First-principles data

DFT-LDA run on orthorhombic GaB3N2P2 (space group Pmm2, #25) finished: volume per atom = 13 Å^3/atom
PW91 run on HfZr3O8 (space group P-4m2), -0.8% biaxial strain in the (001) plane finished: volume per atom = 11 Å^3/atom
PET-OMAD-S+D3(BJ) (machine-learned potential) run on zinc-blende GaSb (space group F-43m), -1.6% uniaxial strain along [001] finished: volume per atom = 27 Å^3/atom
DFT (PBE) run on trigonal TaNb5N6 (space group P3m1, #156) finished: volume per atom = 13 Å^3/atom
r2SCAN+D3(BJ) run on PtSSe (space group P63mc), at 1 GPa finished: volume per atom = 19 Å^3/atom
BLYP run on HgBiO2 (space group P63/mmc) finished: volume per atom = 20 Å^3/atom
CHGNet 0.3.0 (machine-learned potential) run on tetragonal ordered Sn0.5Si0.5O2 (space group I4_1/amd, #141) finished: volume per atom = 11 Å^3/atom
SevenNet-l3i5 (machine-learned potential) run on trigonal Tl2BiAsSnS6 (space group P3, #143) finished: volume per atom = 28 Å^3/atom
r2SCAN meta-GGA run on trigonal Ge2SiC (space group P3m1, #156), under an applied pressure of 16 GPa finished: volume per atom = 16 Å^3/atom
DFT (PBEsol) run on orthorhombic Fe3CoPdNi (space group Amm2, #38), -0.75% [001] uniaxial strain finished: volume per atom = 12 Å^3/atom
PET-OMAD-S (machine-learned potential) run on orthorhombic MoAg (space group Cmmm, #65), +2% [001] uniaxial strain finished: volume per atom = 16 Å^3/atom
DFT (PBEsol) run on trigonal InGa2Sb3 (space group P3m1, #156), under an applied pressure of 1.5 GPa finished: volume per atom = 30 Å^3/atom
PET-OMat-S (machine-learned potential) run on body-centered tetragonal tin (space group I4/mmm, #139), biaxial ε∥ = +2.4%, (110) plane finished: volume per atom = 28 Å^3/atom; vs expt.: unstrained Sn (I4/mmm): volume 29.51 Å³/atom (diffraction)
MACE-MPA-0 (machine-learned potential) run on rhombohedral Nb4WC5 (space group R-3m, #166) finished: volume per atom = 11 Å^3/atom
DFT (PBEsol) run on tetragonal KCaBi (space group P4/nmm, #129) finished: volume per atom = 40 Å^3/atom
DFT (PBEsol) run on monoclinic ordered NbAs0.75P0.25 (space group C2, #5), biaxial ε∥ = +0.8%, (010) plane finished: volume per atom = 17 Å^3/atom